Computed values

hexagonal VSi2; r2SCAN; average volume per atom 12.5 Å^3/atom; vs experiment: volume = 12.82 Å³/atom (diffraction)
LaPt2Al (#166); PBEsol; bulk modulus K 112 GPa
SnSi3 (Pmn21); PET-OMAD-S (machine-learned potential); average volume per atom 23.1 Å^3/atom
Mg4Cu4AsP3 (#107); LDA (remark: doubtful: it includes the strain energy of another functional's geometry); energy relative to the composition-weighted average of MgCuAs and MgCuP in their P4/nmm forms 3.931 meV atom⁻¹
MgZnC2N4 (#166), superlattice with a 1 + 1 repeat; LDA; computed band gap 2.59 eV
LiNbOsSi (F-43m); N12; GH 106.1 GPa; Young's modulus E in the Hill approximation 273.8 GPa; C11 310.7 GPa; C12 171.2 GPa; C44 140.5 GPa
HfFe5S6 (#162); PBEsol (remark: not the ground state); average volume per atom 13.2 Å^3/atom
2H-WS2, +2% biaxial strain parallel to (0001), zero out-of-plane strain; HSE06+D3(BJ); computed smallest direct gap 1.966 eV; vs experiment: WS2 (P63/mmc): smallest direct gap = 1.97 eV (roughly, as the A exciton's energy, at an unstated temperature, by spectroscopic ellipsometry, on exfoliated multilayer flakes)